Simulation summary

formula & symmetry & case & method & remark & result & experiment \\
\hline
Hf6InN & R-3 & - & r2SCAN & - & net spin moment 0.00 Bohr magnetons per atom & - \\
Ti2V3C4(201) slab & C2/m, monoclinic & - & r2SCAN & - & surface energy 2.38 J/m2 & - \\
Nd2Fe15Al2 & R-3m, rhombohedral & - & r2SCAN & 4f moments left out & net spin moment 1.95 Bohr magnetons per atom & - \\
Cs3YF6 & I4/mmm & - & r2SCAN & - & theoretical density 3.95 g/cm3; energy relative to competing phases 82 meV per atom; cohesion energy 4.64 eV per atom & - \\
V3GaC & Cmcm & - & r2SCAN & - & net spin moment 0.00 Bohr magnetons per atom & - \\
magnesium nitride & I4/mmm, tetragonal & - & r2SCAN & - & theoretical density 2.02 g/cm3; cohesion energy 3.65 eV per atom & Mg3N2 (Ia-3): density 2.712 g/cm³ (298 K), cohesive energy 439.58 kcal/mol (0 K) \\
MgSn2O5 & Cmcm, orthorhombic & - & evGW0 from r2SCAN & - & evGW0 direct band gap 4.80 eV & - \\
L12 Pt3In & - & - & the RPA on formation and cohesion (on r2SCAN's orbitals) & from fcc In & formation energy E_f at the RPA level -0.445 eV per atom & - \\
Li8Fe4O11 & P1, triclinic & - & r2SCAN+U & - & shear elastic modulus 61 GPa; elastic modulus (E) 151 GPa & - \\
lithium zinc germanate(010) slab & Pc, monoclinic & - & r2SCAN & - & IP 6.45 eV & - \\
TaFePd6 & P4/mmm, tetragonal & - & r2SCAN & - & theoretical density 12.28 g/cm3; energy relative to competing phases -15 meV per atom; cohesion energy 5.00 eV per atom; density of states at the Fermi energy 0.35 per eV per atom & - \\
CaAl2Sb2O7(10-14) slab & R32, rhombohedral & - & r2SCAN & - & surface energy 0.97 J/m2 & - \\
Y3CoAl3 & C2/m, monoclinic & - & r2SCAN & - & formation energy per atom -0.40 eV per atom & - \\
Ti6Ga2N & P-3m1 & - & r2SCAN & - & net spin moment 0.00 Bohr magnetons per atom & - \\
Li2HgSnSe4(101) slab & I-42m, tetragonal & - & r2SCAN & - & surface energy 0.36 J/m2 & - \\
ScCo3B2 & P6/mmm, hexagonal & - & r2SCAN & - & volume per atom 10.1 A^3/atom & volume 10.23 Å³/atom (diffraction) \\
CsY2CuSe4 & Cmcm & - & an optimally tuned hybrid with spin-orbit coupling & - & computed VBM–CBM gap 2.37 eV & - \\
TiSn2O4 & Pbam & no spin & r2SCAN+rVV10 & - & computed minimum direct energy gap 0.98 eV & TiSn2O4 (P42/mbc): optical gap 1.5 eV (roughly, the onset of the photovoltage, at an unstated temperature, by surface photovoltage spectroscopy, on a powder) \\
ErRuGa3 & Pm-3m & - & r2SCAN & - & bulk modulus 125 GPa & - \\
ordered Hg0.2Cd0.8Te & R3m, rhombohedral & - & r2SCAN+rVV10 & - & volume per atom 34.6 A^3/atom & - \\
CaAu3Si & P4/nmm, tetragonal & - & r2SCAN & - & shear elastic modulus 23 GPa; elastic modulus (E) 65 GPa & - \\
Fe4Ni3 & P-1, triclinic & - & r2SCAN & - & theoretical density 8.39 g/cm3; energy relative to competing phases 29 meV per atom; cohesion energy 4.72 eV per atom; density of states at the Fermi energy 0.69 per eV per atom & - \\
ordered In0.75Ga0.25Sb & P-43m, cubic & - & r2SCAN+rVV10 & - & theoretical density 5.97 g/cm3; energy relative to competing phases 215 meV per atom; cohesion energy 2.76 eV per atom; density of states at the Fermi energy 0.33 per eV per atom & - \\
Ni6AlGe & P4/mmm & - & r2SCAN & - & bulk modulus 209 GPa & - \\
Ba4AsBr5 & Immm & - & r2SCAN+rVV10 & - & computed VBM–CBM gap 1.73 eV & - \\
Rb2K5O2Br3 & I4/mmm, tetragonal & - & r2SCAN & - & formation energy per atom -1.59 eV per atom & - \\
Sc4H7 & P-43m & - & r2SCAN & - & bulk modulus 95 GPa & - \\
N2H2O2 & C2/c, monoclinic & - & rev-vdW-DF2 & - & volume per atom 9.2 A^3/atom & - \\
InSb2Se3 & P-3m1, trigonal & - & r2SCAN+rVV10 & - & volume per atom 27.5 A^3/atom & - \\
KCaP & P4/nmm & - & HSE06 & - & computed minimum direct energy gap 2.63 eV & - \\
Ca3Ni2O7 & Cmc21 & - & r2SCAN & - & computed VBM–CBM gap 0.10 eV & - \\
δ-FeAl3Si2 & Pbcn, orthorhombic & - & r2SCAN & - & bulk modulus 126 GPa & - \\